Calculated properties

crystal, space group, case, functional, remark, result, experiment
InAl3BAs5, "R3m, #160", -, r2SCAN meta-GGA, -, unit-cell edge length a 3.961 Å; cell length c 49.00 Å; density ρ 4.349 g/cm^3; average nearest-neighbour interatomic distance 2.369 Å, -
Cd5HgSe4Te2, P3m1, -, r2SCAN meta-GGA, -, unit-cell edge length a 4.444 Å; cell length c 21.77 Å; density ρ 5.948 g/cm^3; average nearest-neighbour interatomic distance 2.687 Å; shortest bond length from Cd to its first coordination sphere 2.655 Å; maximum first-shell bond length around cadmium 2.839 Å, -
Ga3BP4, P-4m2, +1.5% biaxial strain in the (001) plane, HSE06 hybrid DFT, -, unit-cell edge length a 3.724 Å; cell length c 10.57 Å; density ρ 3.897 g/cm^3; average nearest-neighbour interatomic distance 2.259 Å; shortest bond length from Ga to its first coordination sphere 2.332 Å; maximum first-shell bond length around gallium 2.343 Å, -
Y2NiZnSi2, "Pmm2, #25", at 10 GPa, r2SCAN meta-GGA, doubtful: the cell's symmetry or starting geometry may have kept it from a lower structure, unit-cell edge length a 4.002 Å; lattice parameter b 3.697 Å; cell length c 6.943 Å; density ρ 5.788 g/cm^3; average nearest-neighbour interatomic distance 2.488 Å; shortest bond length from Zn to its first coordination sphere 2.351 Å, -
NaO2Cl, "C2/c, #15", -, r2SCAN meta-GGA, -, unit-cell edge length a 6.516 Å; lattice parameter b 6.385 Å; cell length c 6.431 Å; density ρ 2.550 g/cm^3; average nearest-neighbour interatomic distance 1.778 Å; conventional unit cell angle β 118.3 degrees, "b = 6.442 Å (diffraction, on the paper's own axes), density 2.468 g/cm³"
ScNiAl2, "Cmcm, #63", -, r2SCAN meta-GGA, -, unit-cell edge length a 3.986 Å; lattice parameter b 9.506 Å; cell length c 6.658 Å; density ρ 4.150 g/cm^3; average nearest-neighbour interatomic distance 2.467 Å, -
In3Al2AsSb4, "R3m, #160", -, r2SCAN meta-GGA, -, unit-cell edge length a 4.465 Å; cell length c 54.62 Å; density ρ 5.072 g/cm^3; average nearest-neighbour interatomic distance 2.672 Å, -
LiLa2AuO2Te2, "P-4m2, #115", +0.75% biaxial strain in the (001) plane, r2SCAN meta-GGA, -, unit-cell edge length a 4.271 Å; cell length c 9.606 Å; density ρ 7.285 g/cm^3; average nearest-neighbour interatomic distance 2.612 Å; shortest bond length from Te to its first coordination sphere 2.803 Å; maximum first-shell bond length around tellurium 2.803 Å, -
wurtzite ZnSe, -, -, r2SCAN meta-GGA, -, unit-cell edge length a 3.999 Å; cell length c 6.571 Å; density ρ 5.267 g/cm^3; average nearest-neighbour interatomic distance 2.453 Å; shortest bond length from Se to its first coordination sphere 2.453 Å; maximum first-shell bond length around selenium 2.458 Å, "a = 3.98, c = 6.53 Å (wurtzite), density 5.266 g/cm³ (wurtzite)"
Mg4IrCu, "I422, #97", -, r2SCAN meta-GGA, -, unit-cell edge length a 6.334 Å; cell length c 5.374 Å; density ρ 5.437 g/cm^3; average nearest-neighbour interatomic distance 2.690 Å; shortest bond length from Mg to its first coordination sphere 2.691 Å; maximum first-shell bond length around magnesium 3.503 Å, -
Pb2Ti3O8, C2/m, +1.5% biaxial strain in the (010) plane, r2SCAN meta-GGA, -, unit-cell edge length a 12.60 Å; lattice parameter b 5.959 Å; cell length c 5.222 Å; density ρ 6.175 g/cm^3; average nearest-neighbour interatomic distance 2.001 Å; shortest bond length from Pb to its first coordination sphere 2.279 Å, -
orthorhombic MoB, -, -0.8% biaxial strain in the (001) plane, r2SCAN meta-GGA, -, unit-cell edge length a 3.121 Å; lattice parameter b 8.429 Å; cell length c 3.100 Å; density ρ 8.696 g/cm^3; average nearest-neighbour interatomic distance 2.082 Å; shortest bond length from B to its first coordination sphere 1.851 Å, "MoB (Cmcm): a = 3.142, b = 8.496, c = 3.072 Å (on the paper's own axes); unstrained MoB (β, Cmcm): density 8.4 g/cm³"
Mg2NF, I41/amd, -, r2SCAN meta-GGA, -, unit-cell edge length a 4.173 Å; cell length c 10.05 Å; density ρ 3.097 g/cm^3; average nearest-neighbour interatomic distance 2.120 Å, "a = 4.186, c = 10.042 Å (diffraction), density 3.07 g/cm³ (tetragonal, X-ray density, powder X-ray diffraction)"
GaAlN2, "Pmc2_1, #26", -1% biaxial strain in the (001) plane, r2SCAN meta-GGA, -, unit-cell edge length a 3.116 Å; lattice parameter b 5.387 Å; cell length c 5.120 Å; density ρ 4.820 g/cm^3; average nearest-neighbour interatomic distance 1.890 Å; shortest bond length from N to its first coordination sphere 1.874 Å, -
Ba3Sr3P3ICl2, "Cm, #8", -1.2% biaxial strain in the (001) plane, HSE06 hybrid DFT, -, unit-cell edge length a 7.829 Å; lattice parameter b 13.56 Å; cell length c 8.158 Å; density ρ 3.907 g/cm^3; average nearest-neighbour interatomic distance 3.097 Å; shortest bond length from Cl to its first coordination sphere 3.320 Å, -
BaSr2Zn3O6, C2, -, r2SCAN meta-GGA, -, unit-cell edge length a 10.03 Å; lattice parameter b 5.709 Å; cell length c 6.584 Å; density ρ 5.331 g/cm^3; average nearest-neighbour interatomic distance 2.070 Å; conventional unit cell angle β 91.12 degrees, -
B2PAs, P-4m2, -, r2SCAN meta-GGA, -, unit-cell edge length a 3.292 Å; cell length c 4.662 Å; density ρ 4.190 g/cm^3; average nearest-neighbour interatomic distance 2.000 Å; shortest bond length from As to its first coordination sphere 2.052 Å; maximum first-shell bond length around arsenic 2.052 Å, -
Ag2AsS3, "Imm2, #44", -1.5% biaxial strain in the (100) plane, DFT (PBEsol), -, unit-cell edge length a 4.439 Å; lattice parameter b 11.26 Å; cell length c 5.056 Å; density ρ 5.082 g/cm^3; average nearest-neighbour interatomic distance 2.335 Å; shortest bond length from As to its first coordination sphere 2.227 Å, -
Li2InGaO4, "I-4, #82", -, HSE06 hybrid DFT, -, unit-cell edge length a 4.542 Å; cell length c 9.161 Å; density ρ 4.611 g/cm^3; average nearest-neighbour interatomic distance 1.916 Å; shortest bond length from O to its first coordination sphere 1.856 Å; maximum first-shell bond length around oxygen 2.050 Å, -
orthorhombic ZnGeN2, "Pna2_1, #33", +0.75% biaxial strain in the (001) plane, r2SCAN meta-GGA, -, unit-cell edge length a 5.487 Å; lattice parameter b 6.473 Å; cell length c 5.169 Å; density ρ 6.006 g/cm^3; average nearest-neighbour interatomic distance 1.905 Å; shortest bond length from Ge to its first coordination sphere 1.858 Å, "ZnGeN2 (ordered orthorhombic, wurtzite-derived, Pna21): a = 6.44, b = 5.467, c = 5.191 Å (Pna21 setting, x-ray diffraction, on the paper's own axes)"
Ta2CN, "P3m1, #156", -, r2SCAN meta-GGA, -, unit-cell edge length a 3.251 Å; cell length c 5.886 Å; density ρ 11.95 g/cm^3; average nearest-neighbour interatomic distance 2.036 Å, -
Cu2InGaSe4, I-42m, -, r2SCAN meta-GGA, -, unit-cell edge length a 5.709 Å; cell length c 11.35 Å; density ρ 5.632 g/cm^3; average nearest-neighbour interatomic distance 2.441 Å, -
ZrNbMoN3, P-3m1, -, r2SCAN meta-GGA, -, unit-cell edge length a 3.001 Å; cell length c 16.70 Å; density ρ 8.215 g/cm^3; average nearest-neighbour interatomic distance 2.185 Å, -
Cs2MoF5, "P4/mmm, #123", -1.5% biaxial strain in the (001) plane, HSE06 hybrid DFT, not the ground state, unit-cell edge length a 6.655 Å; cell length c 4.180 Å; density ρ 4.098 g/cm^3; average nearest-neighbour interatomic distance 2.321 Å; shortest bond length from F to its first coordination sphere 2.031 Å; maximum first-shell bond length around fluorine 2.090 Å, -